Computed values

crystal & symmetry & theory & volume [Å³ per atom] & lab value \\
\hline
Na$_2$O$_{12}$Se$_4$Zn$_3$ & C2/c, monoclinic & r2SCAN+D4 & 13.8 & volume = 14.16 Å³/atom (293 K, diffraction) \\